Simulation summary

Task: estimate the DFT-r2SCAN result for Al₆InP₂As₅ (Imm2, no. 44).
Answer: ΔH_f -0.6 eV/atom

Q: What does PET-OMAD-S (machine-learned potential) give for Mo₄Nb₂Ta (R3m, no. 160)?
A: The elastic stiffness constant C11 is 282.7 GPa, the elastic stiffness constant C12 is 157.5 GPa, the elastic stiffness constant C13 is 159.8 GPa, the elastic stiffness constant C33 is 319.3 GPa and the elastic stiffness constant C44 is 7.71 GPa.

Q: What does DFT-HSE06 give for Al₈Pt₆Si (R3̄, no. 148) (in the unit cell of Pt₆Ga₈Si)?
A: The theoretical energy gap is 0.0 eV.

Task: estimate the DFT-PBEsol result for Mo₂ZnMgAs₄ (P3̄m1, no. 164).
Answer: volume per atom 17 Å³/atom

Task: estimate the DFT-HSE06 result for V₂LaO₆ (C2/m, no. 12) (+3% biaxial (010) strain at constant perpendicular cell length).
Answer: theoretical energy gap 0.0 eV

Q: What does HSE12 give for InIrNbLi (F4̄3m, no. 216)?
A: The theoretical direct gap E_g,dir is 1.830 eV and the hole eff. mass (directional harmonic avg.) is 0.300 mₑ.

Q: What does DFT-HSE06 give for V₂NbSi (Ama2, no. 40) ((100)-plane biaxial strain: +0.5%)?
A: The N(E) within ~0.2 eV of E_F is 0.781 states/eV per atom, the strain energy E_s is 0.931 meV atom⁻¹ and the mean in-plane normal stress in the tension-positive convention is 1.935 GPa.

Task: estimate the MACE-MPA-0 (machine-learned potential) result for anatase (TiO₂) ([001]–[100] shear strain: +1.12%).
Answer: strain energy E_s 0.246 meV atom⁻¹ and shear stress component 0.600 GPa

Q: What does r2SCANh give for Ag2ZnSiS4 (I-4) (-4.5% biaxial strain in the (001) plane)?
A: The theoretical energy gap is 2.8 eV.
In the lab, unstrained Ag2ZnSiS4 (Pc) shows an optical gap of 3.28 eV (at an unstated temperature, by diffuse reflectance spectroscopy).

Q: What does ωB97X give for C₄H₁₂Cl₂PtS₂ (P2₁/c, no. 14) (at 1.5 gigapascals)?
A: The theoretical direct gap E_g,dir is 9.296 eV.

Task: estimate the DFT (LDA) result for SnSi₈C (R3m, no. 160) (-0.8% [112̄0] uniaxial strain).
Answer: N(E) within ~0.2 eV of E_F 0.114 states/eV per atom

Q: What does DFT-PBEsol give for Y6As2SbBi3 (C2/m) (at 3 GPa)?
A: The N(E) within ~0.4 eV of E_F is 0.188 states/eV per atom.